formula & space group & case & experiment & method & remark & result \\
\hline
MgZnAl$_{4}$O$_{8}$ & I-4m2 & In at the Al position, 1 of 8 replaced & - & PBE0@PBE & - & calculated widest band gap in the vicinity of the Fermi level 6.071 eV; calculated HOMO-LUMO energy gap ΔE$_{HL}$ 6.071 eV \\
cubic SrTiO3 & Pm-3m & neutral Ti vacancy, 35-atom cell & undoped SrTiO3 (perovskite, Pm-3m): band gap 3.25 eV (indirect) & PBEsol & - & calculated widest band gap in the vicinity of the Fermi level 2.305 eV; calculated HOMO-LUMO energy gap ΔE$_{HL}$ 0.000 eV \\
Mg$_{2}$ZrO$_{4}$ & Imma & - & - & LDA & - & calculated widest band gap in the vicinity of the Fermi level 3.834 eV; calculated HOMO-LUMO energy gap ΔE$_{HL}$ 3.834 eV \\
Y$_{2}$TaNbO$_{8}$ & C2 & neutral native Nb interstitial, supercell of 24 atoms & - & PBE & - & calculated widest band gap in the vicinity of the Fermi level 2.194 eV; calculated HOMO-LUMO energy gap ΔE$_{HL}$ 0.214 eV \\
AlN & I4/mmm & under -2% of biaxial strain in the (001) plane & unstrained AlN (phase not stated): band gap 6.28 eV (5 K, direct, optical absorption) & LDA & - & calculated widest band gap in the vicinity of the Fermi level 4.103 eV; calculated HOMO-LUMO energy gap ΔE$_{HL}$ 4.103 eV \\
Hf2PtNiGe2 & P-4m2 & neutral Pt-on-Hf antisite, 24-atom cell & - & PBE & - & calculated widest band gap in the vicinity of the Fermi level 0.355 eV; calculated HOMO-LUMO energy gap ΔE$_{HL}$ 0.000 eV \\
InGaS$_{2}$ & P-6m2 & - & - & PBE+D3(BJ) & - & calculated widest band gap in the vicinity of the Fermi level 0.984 eV; calculated HOMO-LUMO energy gap ΔE$_{HL}$ 0.984 eV \\
HfTiS$_{4}$ & P-3m1 & Bi at the S position (next to 3 Ti), 1 of 16 replaced & - & r²SCAN+rVV10 & - & calculated widest band gap in the vicinity of the Fermi level 0.322 eV; calculated HOMO-LUMO energy gap ΔE$_{HL}$ 0.000 eV \\
Zn$_{5}$S$_{4}$Se & Cm & - & - & HSE06@PBE & - & calculated widest band gap in the vicinity of the Fermi level 2.743 eV; calculated HOMO-LUMO energy gap ΔE$_{HL}$ 2.743 eV \\
ZnTiO$_{2}$Cl$_{2}$ & - & freestanding sheet & - & PBE & - & calculated widest band gap in the vicinity of the Fermi level 2.171 eV; calculated HOMO-LUMO energy gap ΔE$_{HL}$ 2.171 eV \\
WMo$_{3}$Te$_{8}$ & Pmm2 & neutral Te-site vacancy (site 2 of 4), supercell of 24 atoms & - & HSE06@PBE & - & calculated widest band gap in the vicinity of the Fermi level 0.564 eV; calculated HOMO-LUMO energy gap ΔE$_{HL}$ 0.564 eV \\
SnSiC$_{2}$ & P3m1 & B at the Si position (site 2 of 2), x_B = 12.5% & - & r²SCAN+rVV10 & - & calculated widest band gap in the vicinity of the Fermi level 1.481 eV; calculated HOMO-LUMO energy gap ΔE$_{HL}$ 0.000 eV \\
Ge2SnSiO8 & P1 & - & - & HSE06@PBE & - & calculated widest band gap in the vicinity of the Fermi level 5.187 eV; calculated HOMO-LUMO energy gap ΔE$_{HL}$ 5.187 eV \\
In2GaAlN4 & I-4 & neutral Al-on-In antisite (site 1 of 2), 32-atom cell & - & PBE0@PBE & - & calculated widest band gap in the vicinity of the Fermi level 2.829 eV; calculated HOMO-LUMO energy gap ΔE$_{HL}$ 2.829 eV \\
WMo3S3Se5 & P3m1 & - & - & PBE+D3(BJ) & - & calculated widest band gap in the vicinity of the Fermi level 0.651 eV; calculated HOMO-LUMO energy gap ΔE$_{HL}$ 0.651 eV \\
Mg$_{2}$CdZn$_{2}$O$_{5}$ & Cm & Y at the Mg position (site 2 of 2), x_Y = 25% & - & LDA & - & calculated widest band gap in the vicinity of the Fermi level 1.052 eV; calculated HOMO-LUMO energy gap ΔE$_{HL}$ 0.000 eV \\
SnSi2O6 & C2 & Al substituting for Sn, 1 in 4 & - & HSE03 & - & calculated widest band gap in the vicinity of the Fermi level 4.500 eV; calculated HOMO-LUMO energy gap ΔE$_{HL}$ 0.305 eV; net spin magnetization integrated over the cell 1 μB; maximum local spin moment 0.224 μB \\
Rb$_{2}$ZnNiCl$_{6}$ & P-3 & - & - & PBEsol & doubtful & calculated widest band gap in the vicinity of the Fermi level 1.929 eV \\
Y6ScGaN8 & C2/m & - & - & B3LYP & - & calculated widest band gap in the vicinity of the Fermi level 1.823 eV; calculated HOMO-LUMO energy gap ΔE$_{HL}$ 1.823 eV \\
Cd$_{3}$ZnTe$_{2}$Se$_{2}$ & Cmm2 & - & - & LDA & - & calculated widest band gap in the vicinity of the Fermi level 0.448 eV; calculated HOMO-LUMO energy gap ΔE$_{HL}$ 0.448 eV \\
WMo3Se8 & P-6m2 & neutral W-on-Mo antisite (site 1 of 2), 36-atom cell & - & PBE+D3(BJ) & - & calculated widest band gap in the vicinity of the Fermi level 0.783 eV; calculated HOMO-LUMO energy gap ΔE$_{HL}$ 0.783 eV \\
rutile germanium dioxide & - & - & band gap 4.68 eV (rutile) & HSEsol & - & calculated widest band gap in the vicinity of the Fermi level 2.999 eV; calculated HOMO-LUMO energy gap ΔE$_{HL}$ 2.999 eV \\
In$_{4}$P$_{3}$Sb & P-43m & - & - & PBE0 & - & calculated widest band gap in the vicinity of the Fermi level 1.525 eV; calculated HOMO-LUMO energy gap ΔE$_{HL}$ 1.525 eV \\
CaMg$_{2}$As$_{2}$ & P-3m1 & Se at the As position, 1 of 12 replaced & - & LDA & - & calculated widest band gap in the vicinity of the Fermi level 1.365 eV; calculated HOMO-LUMO energy gap ΔE$_{HL}$ 0.000 eV \\
silicon carbide (SiC) & P3m1 & P at the C position (site 5 of 5), 1 of 20 replaced & undoped SiC (4H, P63mc): band gap 3.27 eV (indirect) & PBE & - & calculated widest band gap in the vicinity of the Fermi level 1.501 eV; calculated HOMO-LUMO energy gap ΔE$_{HL}$ 0.000 eV \\
MgCdZn$_{3}$Se$_{5}$ & Imm2 & - & - & HSE06@PBE & - & calculated widest band gap in the vicinity of the Fermi level 2.160 eV; calculated HOMO-LUMO energy gap ΔE$_{HL}$ 2.160 eV \\
dipotassium sodium hexafluoroaluminate (K$_{2}$NaAlF$_{6}$) & Fm-3m & Zn at the Na position, 1 of 4 replaced & - & HSE06@PBE & - & calculated widest band gap in the vicinity of the Fermi level 6.348 eV; calculated HOMO-LUMO energy gap ΔE$_{HL}$ 1.381 eV; net spin magnetization integrated over the cell 1 μB; maximum local spin moment 0.448 μB \\
yttrium orthoaluminate (YAlO$_{3}$) & Imma & neutral Y-site vacancy, supercell of 40 atoms & - & PBEsol & - & calculated widest band gap in the vicinity of the Fermi level 4.534 eV; calculated HOMO-LUMO energy gap ΔE$_{HL}$ 0.000 eV \\
sodium chloride (NaCl) & - & - & band gap 8.5 eV & PBE0 & - & calculated widest band gap in the vicinity of the Fermi level 7.318 eV; calculated HOMO-LUMO energy gap ΔE$_{HL}$ 7.318 eV \\
HfTiS$_{3}$Se & P3m1 & - & - & HSE06 & - & calculated widest band gap in the vicinity of the Fermi level 0.341 eV; calculated HOMO-LUMO energy gap ΔE$_{HL}$ 0.341 eV \\
W$_{3}$MoSe$_{8}$ & Pmm2 & Te at the Se position (site 2 of 4), 1 of 16 replaced & - & LDA & - & calculated widest band gap in the vicinity of the Fermi level 0.761 eV; calculated HOMO-LUMO energy gap ΔE$_{HL}$ 0.761 eV \\
Al$_{2}$PAs & Cm & Sn at the As position (site 3 of 3), x_Sn = 8.33% & - & RPBE+D3 & doubtful: the moment doesn't fit the electron count, so bands are partly filled on this k-mesh & calculated widest band gap in the vicinity of the Fermi level 0.636 eV; calculated HOMO-LUMO energy gap ΔE$_{HL}$ 0.000 eV \\